Compound, Symmetry, Case, Functional, Remark, Result, expt.
Al5InP4As2, P3m1, in the InAl5P4Sb2 lattice, LDA, -, calculated smallest direct gap 0.857 eV, -
PdSe2Br6, P-1, under an applied pressure of 3 GPa, r²SCAN+D3(BJ), -, volume 26.3 Å³/atom, -
TiCu, Pmma, -, MACE-MPA-0 (machine-learned potential), -, bulk modulus 121 GPa, -
SnMo3W3Ge, R3, -, PBEsol, without LO-TO splitting, highest zone-center phonon 253 cm-1, -
Pb3SnO6, R-3, at 3 GPa, PBEsol, without LO-TO splitting, highest zone-center phonon 665 cm-1, -
InCuAgSc, F-43m, under biaxial strain of +1% in the (001) plane, LDA, -, density of states within about 0.2 eV of the Fermi level 0.396 states/eV per atom; mean Fermi velocity 5.902 10⁵ m/s, -
B1 CdO, -, under biaxial strain of +1.2% in the (001) plane, HISS, -, volume 13.0 Å³/atom, unstrained CdO (Fm-3m): volume 12.94 Å³/atom (diffraction)
Sc2SnS4, C2/m, -, PET-OMat-S (machine-learned potential), -, shear modulus (Hill average) 27.23 GPa; Young's modulus (Hill average) 69.67 GPa; highest zone-centre vibration of the computed cell 317.5 cm⁻¹; Poisson's ratio (Hill average) 0.279; longitudinal speed of sound in a polycrystal 5.143 km/s; transverse speed of sound in a polycrystal 2.846 km/s, -
Ag2ZnSnTe4, I-4, +0.75% biaxial strain in the (001) plane, r2SCAN, -, "energy relative to the unstrained cell 0.483 meV/atom; mean in-plane stress, positive in tension 0.317 GPa", -
Mg2ZnCdTe4, I-4, -, DSH, -, calculated smallest direct gap 3.003 eV, -
LiO4Cl, I-42m, -, LDA, -, bulk modulus 37 GPa, -
V3Ta2, Fmmm, -, PBEsol, -, volume 14.9 Å³/atom, -